Calculated properties

## Cd2Zn2STe3 (Pm, no. 6)
OFR2 results
calculated band gap: 0.17 eV

## LaCdAsO (P4/nmm)
rMGGAC results
electron effective mass: 1.10 m0

## orthorhombic tridymite (SiO2) (C2221, no. 20)
DFT-r2SCAN results
mean atomic volume: 14.9 Å3/atom
measured: volume 15.08 Å³/atom (diffraction)

## CdS (P63mc, no. 186)
MACE-MPA-0 (machine-learned potential) results
lowest zone-center optical phonon frequency (negative if imaginary): 18.48 cm^-1

## CdZn4SSe4 (I-4m2)
r2SCAN+D3(BJ) results
electron effective mass: 0.13 m0

## BaMn2SbAs (I4mm)
DFT-r2SCAN results
remark: not the ground state; doubtful: it relaxed to a cell whose proportions differ from the given one's by over 8%
lowest zone-center optical phonon frequency (negative if imaginary): 69.15 cm^-1

## FrRb3Te2 (P-4m2, no. 115)
r2SCAN+rVV10 results
mean atomic volume: 53.5 Å3/atom

## Ti2ZnGa (I4/mmm, no. 139)
DFT-r2SCAN results
phonon-induced electrical resistivity parallel to the basal plane at room temperature: 22.17 μΩ·cm
300 K lattice-scattering resistivity along c: 53.77 μΩ·cm
λ_e-ph: 0.347
electron mean free path at room temperature: 4.515 nm

## NbRh2 (Cmcm, no. 63)
r2SCAN+rVV10 results
mean atomic volume: 14.9 Å3/atom

## BaY4Ca (P4/mmm, no. 123)
DFT-PBEsol results
mean atomic volume: 35.2 Å3/atom

## Ba3SrCl8 (Pm-3m, no. 221)
r2SCAN50 results
remark: doubtful: it includes the strain energy of another functional's geometry
E_mix (ref. SrCl2 and BaCl2, both Fm-3m): 5.998 meV/atom

## AlRuAs (P4/nmm)
DFT-PBEsol results
in-plane ρ_0 × λ (⊥ c): 40.62 10⁻¹⁶ Ω m²
ρλ along the c-axis: 26.07 10⁻¹⁶ Ω m²
VRH Poisson's ratio: 0.301
longitudinal wave velocity of the polycrystalline aggregate: 5.772 km s⁻¹
transverse sound velocity v_t of the polycrystalline aggregate: 3.079 km s⁻¹
elastic Debye temperature θ_D: 408.6 K

## AgAu2PS4 (I-42m, no. 121)
DFT-PBEsol results
mean atomic volume: 20.6 Å3/atom

## CuBS2 (I-42d), +0.5% uniaxial strain along [110]
EV93 results
calculated minimum direct band gap: 1.936 eV
measured: unstrained CuBS2 (I-42d): band gap 3.61 eV (powder, UV-Vis diffuse reflectance)

## Zn2Cd2Se2TeS (P1, no. 1)
PET-OMat-S+D3(BJ) (machine-learned potential) results
heat of formation: -0.57 eV/atom

## InGaSTe2 (Cc), -1.5% biaxial strain in the (001) plane, other dimensions held
TPSSh results
calculated band gap: 1.99 eV

## Cs3Tl2InO6 (C2/m)
DFT-PBEsol results
electron effective mass: 0.29 m0

## Mg5SeTe4 (I-4m2, no. 119), -3% biaxial strain in the (001) plane, other dimensions held
HSEsol results
calculated band gap: 3.07 eV

## Ba2SrSnO (P4/mmm)
PET-OMAD-S (machine-learned potential) results
transverse sound velocity v_t of the polycrystalline aggregate: 2.473 km s⁻¹
elastic Debye temperature θ_D: 261.2 K

## IrPdO4 (Cmmm), +0.75% biaxial strain in the (001) plane
SevenNet-0 (machine-learned potential) results
lowest zone-center optical phonon frequency (negative if imaginary): 86.19 cm^-1

## Sr2CoZnO2Se2 (P3m1), -0.5% uniaxial strain along [11-20]
DFT-r2SCAN results
remark: not the ground state
mean atomic volume: 20.3 Å3/atom

## Sn3Mg3Se5Te (P3m1, no. 156)
DFT-r2SCAN results
electron effective mass: 0.66 m0

## Ta2NiIrPt2Zn2 (C222, no. 21), +1.6% biaxial strain in the (001) plane
DFT-r2SCAN results
unit-cell parameter a: 5.714 Å
lattice constant b: 7.509 Å
c-axis length: 5.556 Å
calculated density: 15.80 g/cc
nearest-neighbor distance averaged over all atoms: 2.720 Å
min. Pt–1NN distance: 2.711 Å

## Pb5Se4Te (R-3m), at 4 GPa
DFT-HSE06 results
calculated band gap: 0.59 eV